Q: What does PBEsol give for ordered NaTa<sub>0.5</sub>Nb<sub>0.5</sub>O<sub>3</sub> in No. 5?
A: The harmonic average of the effective mass of holes over crystal directions is 2.381 m_0.

Task: estimate the PBE result for Cs<sub>2</sub>LiVS<sub>4</sub> in No. 70.
Answer: harmonic average of the effective mass of holes over crystal directions 2.274 m_0

Task: estimate the PBE result for YNbO<sub>4</sub> in No. 65 (at 5 GPa).
Answer: harmonic average of the effective mass of holes over crystal directions 2.274 m_0

Q: What does r2SCAN give for ordered In<sub>0.5</sub>Ga<sub>0.5</sub>S in No. 187?
A: The harmonic average of the effective mass of holes over crystal directions is 0.410 m_0.

Q: What does r2SCAN+rVV10 give for NaCaLaCl6 in P312?
A: The harmonic average of the effective mass of holes over crystal directions is 1.701 m_0.

Task: estimate the PBE result for InAl<sub>2</sub>Sb<sub>2</sub>As in No. 44.
Answer: harmonic average of the effective mass of holes over crystal directions 0.140 m_0

Q: What does r2SCAN give for GaAl<sub>2</sub>Sb<sub>3</sub> in No. 119 (uniaxial [001] strain of -1%)?
A: The harmonic average of the effective mass of holes over crystal directions is 0.156 m_0.

Q: What does r2SCAN give for Cd4GeSiO8 in I-4?
A: The harmonic average of the effective mass of holes over crystal directions is 2.051 m_0.

Q: What does PBE give for PbZrO<sub>2</sub>Se in No. 123?
A: The harmonic average of the effective mass of holes over crystal directions is 0.187 m_0.

Q: What does LDA give for KAlZr<sub>2</sub>O<sub>6</sub> in No. 38 (remark: doubtful)?
A: The harmonic average of the effective mass of holes over crystal directions is 2.363 m_0.

Task: estimate the LDA result for ScAlO<sub>3</sub> in No. 12 ((001) biaxial strain, ε = +3%).
Answer: harmonic average of the effective mass of holes over crystal directions 2.157 m_0

Q: What does BLYP+D3 give for stishovite (SiO<sub>2</sub>) (at 8 GPa)?
A: The harmonic average of the effective mass of holes over crystal directions is 1.293 m_0, the isotropic shear modulus μ (Hill approximation) is 204.0 GPa, the VRH-averaged elastic modulus E is 499.0 GPa, the stiffness matrix element C11 is 413.5 GPa and the stiffness matrix element C12 is 231.7 GPa.
As measured, SiO2 (P42/mnm) at ambient pressure has a Young's modulus of 536.2 GPa (single crystal, Hill average of measured single-crystal constants) and a C11 of 455 GPa (single crystal, Brillouin scattering). As measured, SiO2 (stishovite (rutile structure), P42/mnm) at ambient pressure has a C12 of 211 GPa (298 K). As measured, SiO2 (stishovite, P42/mnm) at ambient pressure has a shear modulus of 220 GPa.